K2MgSn in P63/mmc, no. 194
functional: DFT-r2SCAN
volume: 36.5 Å³/atom

Al2RuO6 in P42/mnm, no. 136
functional: r²SCAN+U
magnetic moment: 0.23 μB/atom

Cu2RuO6 in P21/m, no. 11
functional: DFT-r2SCAN
remark: the magnetic order is undecided
magnetic moment: 0.01 μB/atom

FeCrO3 in C2/m, no. 12
functional: DFT-HSE06
magnetic moment: 0.00 μB/atom

zinc-blende LiBr
functional: r²SCAN+rVV10
bulk modulus: 22 GPa
expt.: LiBr (NaCl structure, Fm-3m): bulk modulus = 24.27 GPa (Murnaghan fit to 45 kbar, piston displacement compression)

HfTiMnNiSi2 in P21/m
functional: r²SCAN+rVV10
volume: 14.1 Å³/atom

LaCo9Si4 in I4/mcm, no. 140, (110) face
functional: DFT-PBEsol
work function: 3.60 eV

Ba4TiTa3O12 in Im-3m, no. 229
functional: DFT-r2SCAN
shear modulus: 104 GPa
Young's modulus: 258 GPa

CrFeNi2 in P4/mmm, no. 123
functional: DFT-r2SCAN
density: 8.21 g/cm³
energy above competing phases: 61 meV/atom
cohesive energy: 4.39 eV/atom
states at Fermi level: 0.58 per eV per atom

TaW2Mn4B4 in I4/mmm, no. 139
functional: DFT-r2SCAN
energy above competing phases: 128 meV/atom
states at Fermi level: 0.49 per eV per atom

RhSiSb in P21/c, no. 14
functional: r²SCAN+rVV10
magnetic moment: 0.00 μB/atom

Sc6Ir16Si7 in Fm-3m, no. 225, (210) face
functional: DFT-r2SCAN
surface energy: 2.08 J/m2

Al3Sn2F17 in C2, no. 5
functional: DFT-r2SCAN
volume: 13.2 Å³/atom

Zr9C in Pc, no. 7
functional: DFT-r2SCAN
density: 6.45 g/cm³
energy above competing phases: 25 meV/atom
cohesive energy: 6.08 eV/atom
states at Fermi level: 0.67 per eV per atom

CuIn2Si2N5 in Aea2, no. 41
functional: DFT-r2SCAN
magnetic moment: 0.00 μB/atom

V3FeCoPd2Zn in P4mm, no. 99
functional: DFT-r2SCAN
remark: the magnetic order is undecided
magnetic moment: 0.00 μB/atom

MnInAs in P4/nmm, no. 129
functional: DFT-r2SCAN
magnetic moment: 0.00 μB/atom

Hf3O4H4 in Pmmn, no. 59
functional: DFT-r2SCAN
bulk modulus: 165 GPa

VRu3Si2 in P4/nmm, no. 129, (101) face
functional: DFT-r2SCAN
work function: 4.68 eV

Mg5CrAs4 in P-3m1, no. 164
functional: r²SCAN+rVV10
magnetic moment: 0.03 μB/atom

Cu2Zn3S4 in Cm
functional: r²SCAN+rVV10
volume: 18.5 Å³/atom

Mg12Cd2Zn4Ni3O21 in Cm, no. 8
functional: r²SCAN+U
volume: 9.7 Å³/atom

CaMn4Al6Si2 in Immm
functional: DFT-r2SCAN
density: 4.06 g/cm³
energy above competing phases: 53 meV/atom
cohesive energy: 3.82 eV/atom
states at Fermi level: 0.38 per eV per atom

β-Bi2O3
functional: DFT-r2SCAN
bulk modulus: 35 GPa
expt.: bulk modulus = 38 GPa (powder, synchrotron X-ray diffraction in a diamond anvil cell)